First-principles data

[r2SCAN+rVV10] Ba4Sn2Bi5 [P2/m]: shear modulus = 17.3 GPa, Young's modulus = 44.9 GPa, Poisson ratio = 0.29, density = 7.37 g/cm³, hydrostatic bulk modulus = 36.2 GPa, universal anisotropy index = 0.44
[DFT (r2SCAN)] Sr8CuIn2 [C2/m]: shear modulus = 10.9 GPa, Young's modulus = 27.4 GPa, Poisson ratio = 0.25, density = 3.75 g/cm³, hydrostatic bulk modulus = 18.0 GPa, universal anisotropy index = 0.91
[DFT (r2SCAN)] TiFeCoSi [F-43m]: shear modulus = 128 GPa, Young's modulus = 319 GPa, Poisson ratio = 0.25, density = 6.83 g/cm³, hydrostatic bulk modulus = 210 GPa, universal anisotropy index = 0.05
[DFT (r2SCAN)] Y6ZrS8 [Fm-3m]: shear modulus = 50.3 GPa, Young's modulus = 127 GPa, Poisson ratio = 0.26, density = 4.45 g/cm³, hydrostatic bulk modulus = 88.8 GPa, universal anisotropy index = 1.6
[DFT (r2SCAN)] Hf3CoNi2Al3 [P-62m]: shear modulus = 68.1 GPa, Young's modulus = 179 GPa, Poisson ratio = 0.31, density = 9.52 g/cm³, hydrostatic bulk modulus = 159 GPa, universal anisotropy index = 2.3
[DFT (r2SCAN)] Ti8Ge2Sb [C2/m]: shear modulus = 54.6 GPa, Young's modulus = 142 GPa, Poisson ratio = 0.30, density = 5.82 g/cm³, hydrostatic bulk modulus = 120 GPa, universal anisotropy index = 1.6
[r2SCAN+rVV10] C34H32N4O8Zn2 [P-1]: shear modulus = 7.6 GPa, Young's modulus = 19.8 GPa, Poisson ratio = 0.30, density = 1.71 g/cm³, hydrostatic bulk modulus = 14.0 GPa, universal anisotropy index = 3.7
[DFT (r2SCAN)] Sc5In [Cmmm]: shear modulus = 40.1 GPa, Young's modulus = 98.9 GPa, Poisson ratio = 0.23, density = 3.94 g/cm³, hydrostatic bulk modulus = 62.0 GPa, universal anisotropy index = 0.89
[DFT (r2SCAN)] ErCuW2O8 [P-1]: shear modulus = 52.7 GPa, Young's modulus = 135 GPa, Poisson ratio = 0.28, density = 7.94 g/cm³, hydrostatic bulk modulus = 89.9 GPa, universal anisotropy index = 1.3
[DFT (r2SCAN)] TiV2S4 [C2/m]: shear modulus = 51.4 GPa, Young's modulus = 129 GPa, Poisson ratio = 0.25, density = 3.86 g/cm³, hydrostatic bulk modulus = 84.4 GPa, universal anisotropy index = 0.64
[r2SCAN+U] Mn5In3O12 [P1]: shear modulus = 70.9 GPa, Young's modulus = 187 GPa, Poisson ratio = 0.32, density = 6.34 g/cm³, hydrostatic bulk modulus = 165 GPa, universal anisotropy index = 0.44
[r2SCAN+rVV10] MgGa2Te2Se2 [C2]: shear modulus = 19.2 GPa, Young's modulus = 49.0 GPa, Poisson ratio = 0.28, density = 4.80 g/cm³, hydrostatic bulk modulus = 36.2 GPa, universal anisotropy index = 1.3
[DFT (r2SCAN)] Sc2NbRu3 [Cmmm]: shear modulus = 91.8 GPa, Young's modulus = 236 GPa, Poisson ratio = 0.29, density = 8.35 g/cm³, hydrostatic bulk modulus = 183 GPa, universal anisotropy index = 0.33
[DFT (r2SCAN)] Ca3In3Ga [C2/m]: shear modulus = 21.5 GPa, Young's modulus = 54.8 GPa, Poisson ratio = 0.27, density = 4.53 g/cm³, hydrostatic bulk modulus = 40.4 GPa, universal anisotropy index = 1.7
[DFT (r2SCAN)] PbUO4 [Pbcm]: shear modulus = 34.1 GPa, Young's modulus = 90.2 GPa, Poisson ratio = 0.32, density = 9.20 g/cm³, hydrostatic bulk modulus = 81.7 GPa, universal anisotropy index = 0.94
[DFT (r2SCAN)] CuAu6Al [I4/mmm]: shear modulus = 27.7 GPa, Young's modulus = 78.4 GPa, Poisson ratio = 0.41, density = 16.2 g/cm³, hydrostatic bulk modulus = 151 GPa, universal anisotropy index = 0.76
[r2SCAN+rVV10] BaSeS3 [P21/m]: shear modulus = 10.0 GPa, Young's modulus = 26.9 GPa, Poisson ratio = 0.34, density = 3.89 g/cm³, hydrostatic bulk modulus = 25.2 GPa, universal anisotropy index = 4.8
[DFT (r2SCAN)] CrPdAl2 [P4/mmm]: shear modulus = 40.6 GPa, Young's modulus = 110 GPa, Poisson ratio = 0.36, density = 6.14 g/cm³, hydrostatic bulk modulus = 130 GPa, universal anisotropy index = 40
[DFT (r2SCAN)] Hf3TiSn2C2 [P3m1]: shear modulus = 93.5 GPa, Young's modulus = 231 GPa, Poisson ratio = 0.23, density = 10.5 g/cm³, hydrostatic bulk modulus = 145 GPa, universal anisotropy index = 0.07
[DFT (r2SCAN)] Ca2Pd2Sb [C2/c]: shear modulus = 26.3 GPa, Young's modulus = 70.1 GPa, Poisson ratio = 0.33, density = 6.12 g/cm³, hydrostatic bulk modulus = 69.2 GPa, universal anisotropy index = 0.52
[DFT (r2SCAN)] B8 BeSe: shear modulus = 21.4 GPa, Young's modulus = 59.5 GPa, Poisson ratio = 0.39, density = 4.92 g/cm³, hydrostatic bulk modulus = 92.5 GPa, universal anisotropy index = 7.9 [measured: BeSe (sphalerite, F-43m): density 4.315 g/cm³; BeSe (zinc blende (B3), F-43m): bulk modulus 92.2 GPa (powder, 300 K)]
[r2SCAN+U] AgBiNiF6 [P-31c]: shear modulus = 11.9 GPa, Young's modulus = 32.8 GPa, Poisson ratio = 0.38, density = 5.97 g/cm³, hydrostatic bulk modulus = 33.9 GPa, universal anisotropy index = 1.7
[DFT (r2SCAN)] Ta2Ni3Ru3 [Pmmm]: shear modulus = 129 GPa, Young's modulus = 332 GPa, Poisson ratio = 0.29, density = 13.1 g/cm³, hydrostatic bulk modulus = 267 GPa, universal anisotropy index = 0.69
[r2SCAN+rVV10] Gd(C2O4)Cl·3H2O [P21/c]: shear modulus = 17.6 GPa, Young's modulus = 45.7 GPa, Poisson ratio = 0.30, density = 3.15 g/cm³, hydrostatic bulk modulus = 33.2 GPa, universal anisotropy index = 1.0
[DFT (r2SCAN)] Hf2Co [I4/mcm]: shear modulus = 41.0 GPa, Young's modulus = 111 GPa, Poisson ratio = 0.36, density = 12.8 g/cm³, hydrostatic bulk modulus = 130 GPa, universal anisotropy index = 1.6
[DFT (r2SCAN)] Ta5Nb4 [Fmmm]: shear modulus = 51.9 GPa, Young's modulus = 143 GPa, Poisson ratio = 0.38, density = 13.1 g/cm³, hydrostatic bulk modulus = 191 GPa, universal anisotropy index = 0.07
[DFT (r2SCAN)] Na2SO3 [P-3]: shear modulus = 23.1 GPa, Young's modulus = 59.6 GPa, Poisson ratio = 0.29, density = 2.69 g/cm³, hydrostatic bulk modulus = 45.1 GPa, universal anisotropy index = 0.81 [measured: density 2.63 g/cm³ (printed as specific gravity)]
[DFT (r2SCAN)] YHfAs2 [R-3m]: shear modulus = 67.5 GPa, Young's modulus = 167 GPa, Poisson ratio = 0.24, density = 7.92 g/cm³, hydrostatic bulk modulus = 106 GPa, universal anisotropy index = 0.92
[DFT (r2SCAN)] CoNi4Zn5 [P4/mmm]: shear modulus = 69.2 GPa, Young's modulus = 182 GPa, Poisson ratio = 0.31, density = 8.82 g/cm³, hydrostatic bulk modulus = 164 GPa, universal anisotropy index = 2.6
[r2SCAN+rVV10] MnMo2Se4S2 [Cc]: shear modulus = 31.0 GPa, Young's modulus = 76.0 GPa, Poisson ratio = 0.23, density = 5.88 g/cm³, hydrostatic bulk modulus = 36.3 GPa, universal anisotropy index = 4.0
[DFT (r2SCAN)] Ca2RhZn6 [P-3m1]: shear modulus = 25.5 GPa, Young's modulus = 68.4 GPa, Poisson ratio = 0.34, density = 5.95 g/cm³, hydrostatic bulk modulus = 70.5 GPa, universal anisotropy index = 2.7
[DFT (r2SCAN)] inverse spinel Zn2SnO4 [Imma]: shear modulus = 65.2 GPa, Young's modulus = 173 GPa, Poisson ratio = 0.32, density = 6.42 g/cm³, hydrostatic bulk modulus = 162 GPa, universal anisotropy index = 0.69 [measured: Zn2SnO4 (inverse cubic spinel, Fd-3m): bulk modulus 150 GPa (300 K, high-pressure synchrotron powder XRD); Zn2SnO4 (spinel, Fd-3m): density 6.393 g/cm³ (X-ray density)]